First-principles data

Formula	Space group	System	Functional	Remark	Result	expt.
Cu3N	Pm-3m	+1.5% biaxial strain in the (001) plane	HSE	without LO-TO splitting	top optical phonon 689 cm⁻¹	Cu3N (cubic anti-ReO3, Pm-3m): highest zone-centre phonon = 629.1 cm⁻¹ (film, FTIR reflectivity and transmissivity)
Zn5S4Te	P3m1	-	CAM-B3LYP	-	theoretical band gap 3.88 eV	-
AuCs$_{2}$P	Cmcm	-	GGA-PBEsol	-	volume 33.2 Å³ per atom	-
LaKCs$_{2}$I$_{6}$	Fm$\bar{3}$m	-	PBE0	-	volume 55.2 Å³ per atom	-
ordered Ta$_{0.5}$Nb$_{0.5}$W$_{3}$	P4/mmm	-	MACE-MPA-0 (machine-learned potential)	without LO-TO splitting	top optical phonon 247 cm⁻¹	-
NiSr$_{2}$BaS$_{4}$	C2/c	-	GGA-PBEsol	not the ground state	density 4.160 g/cm³; mean distance to the nearest neighbour 2.587 Å; lattice constant a 13.26 Å; lattice constant b 8.772 Å; lattice constant c 7.725 Å; β of the conventional cell 117.4 °	-
BaIn2P2	R-3m	-	PET-OMat-S (machine-learned potential)	-	bulk modulus 46 GPa	-
NbZn2Ga	P4/mmm	-	rMS-RPBEl	-	energy of formation -0.30 eV per atom	-